Simulation summary

Within PBEsol, ScPb2NbO6 in No. 38 (-1% biaxial strain parallel to (001)) is found to have a calculated minimum vertical band gap of 2.665 eV. Measurements on unstrained ScPb2NbO6 (alloy, Pm-3m) find a band gap of 3.2 eV (optical absorption edge).
Within r2SCAN, Sr3HfZr2O9 in No. 123 (uniaxial strain ε = +1% along [001]) is found to have a calculated minimum vertical band gap of 4.284 eV.
TiO2 in No. 137 was studied in vdW-DF-cx, where its total energy with respect to the P21/c structure equals 82.33 meV per atom.
ZrMo2NbN4 in No. 65 was studied in PET-MAD-S 1.6 (machine-learned potential) (remark: without LO-TO splitting), where its highest-frequency Γ mode without LO–TO splitting equals 520 cm-1.
Ga3PSb2 in No. 44 was studied in MACE-MPA-0 (machine-learned potential), where its atomic volume equals 26.3 A^3/atom.
A nanosheet of SnCuO2 (ε = +1.6% along the shortest lattice translation, zero transverse strain) was studied in PBEsol (remark: doubtful), where its density of states N(E) averaged over approximately EF ± 0.2 eV equals 0.299 states/eV per atom.
TiMo3CN3 in No. 156 (-0.8% biaxial strain parallel to (0001)) was studied in PET-OMAD-S (machine-learned potential), where its strain energy per atom equals 2.407 meV per atom and its mean in-plane stress (negative in compression) equals -4.971 GPa.
Within LDA, CuAu-I ordered In0.5Ga0.5As (remark: without LO-TO splitting) is found to have a highest-frequency Γ mode without LO–TO splitting of 250 cm-1.